Calculated properties

We ran AM05 on CuAgCl₂ (P3m1) ((0001)-plane biaxial strain: +2.4%) and found that its CBM effective mass is 0.27 m₀.
When CdAg₂SiSe₄ (Fmm2) is calculated with PBE, the average volume per atom is 27.2 Å^3/atom.
When B₄N₃As (Pmm2) ((100)-plane biaxial strain: +1%) is calculated with PBE+D4, the density of states N(E) averaged over approximately EF ± 0.2 eV is 0.059 states/eV per atom.
We ran LDA on MoAsBr (R3m) and found that its B0 is 60 GPa.
When ThReB4 (Cmmm) (-1% biaxial strain in the (001) plane) is calculated with TPSS, the calculated bandgap is 0.00 eV.
We ran LDA on Ni₃Co₃FeMn (P4mm) (remark: doubtful: it includes the strain energy of another functional's geometry) and found that its ΔEf is 0.08 eV/atom.
Experimentally, YOCl (P4/nmm) has a volume of 16.75 Å³/atom (diffraction). When tetragonal YOCl (P4/nmm) is calculated with PBE, the average volume per atom is 17.2 Å^3/atom.
When rock-salt ZrN (Fm-3m) ((001)-plane biaxial strain: +1.5%) is calculated with PET-MAD-S 1.6 (machine-learned potential), the ΔE vs. the undeformed cell is 8.617 meV atom⁻¹ and the average in-plane normal stress (+ tensile, − compressive) is 7.264 GPa.
We ran rigid-ion Morse (force field) on ferroelectric orthorhombic ZrO₂ (under uniaxial strain of +1.6% in the [001] direction) and found that its ΔE vs. the undeformed cell is 3.879 meV atom⁻¹ and its uniaxial stress (+ tensile, − compressive) is 6.835 GPa.
We ran PBE0 on NbAlO₄ (Pbcn) ((001)-plane biaxial strain: +1.2%) and found that its calculated lowest direct band-gap energy E_dir is 5.101 eV.
When Ga₈TeSe₇ (P3m1) is calculated with PBE+D3(BJ), the hole conductivity effective mass (directional harmonic mean) is 0.277 m₀.
When KNbO3 (Pm-3m) (+2% biaxial strain in the (001) plane, other dimensions held) is calculated with PBEsol, the ΔE vs. the undeformed cell is 13.91 meV atom⁻¹ and the average in-plane normal stress (+ tensile, − compressive) is 8.743 GPa.
We ran PBEsol on GeSiO₄ (Fmmm) (pressurized to 12 GPa) (remark: doubtful) and found that its hole conductivity effective mass (directional harmonic mean) is 1.831 m₀.
We ran PBEsol on Ta5O12 (C2) and found that its density of states N(E) averaged over approximately EF ± 0.4 eV is 0.260 states/eV per atom.
We ran MACE-MPA-0 (machine-learned potential) on Hf₂SiN₄ (Fd-3m) (in the unit cell of Ge₂SiN₄) and found that its B0 is 513 GPa.
When BiOF (Fddd) is calculated with r²SCAN, the ΔEf is -1.94 eV/atom.
We ran r²SCAN on SnOsMn (P6₃/mmc) and found that its density of states N(E) averaged over approximately EF ± 0.2 eV is 0.533 states/eV per atom, its spin polarization near the Fermi level is 33.47 % and its largest atomic spin magnetic moment is 3.743 μB.
We ran r²SCAN on Mo₃Nb₂Hf₃N₈ (Pm) (under uniaxial strain of +3% in the [100] direction, other dimensions fixed) and found that its density of states N(E) averaged over approximately EF ± 0.4 eV is 0.396 states/eV per atom.
We ran PBEsol on Sr₃P₄ (Fdd2) (in the unit cell of Sr₃As₄) and found that its calculated lowest direct band-gap energy E_dir is 0.998 eV.
We ran PBE on In₃PAs₂ (P3m1) and found that its average volume per atom is 28.5 Å^3/atom.
When Hf₃Ca₃Ge₂C₂ (P-4m2) is calculated with PBEsol, the calculated bandgap is 0.00 eV.
When CuSi₄ (Ccce) is calculated with PET-MAD-S 1.6 (machine-learned potential) (remark: doubtful: it relaxed to a cell whose proportions differ from the given one's by over 8%), the average volume per atom is 14.5 Å^3/atom.
When Al₃P₂Sb (P3m1) is calculated with r²SCAN, the crystallographic density Dx is 3.151 g/cm^3, the mean nearest-neighbour (NN) spacing is 2.415 Å, the unit-cell edge length a is 4.028 Å, the unit cell dimension c is 9.926 Å and the average distance from the Al site to its 4 nearest neighbors is 2.476 Å.
We ran PET-OMat-S (machine-learned potential) on RbGeBrI₂ (Cm) (under uniaxial strain of +2.4% in the [001] direction) (remark: without LO-TO splitting) and found that its ω_max(Γ) is 187 1/cm.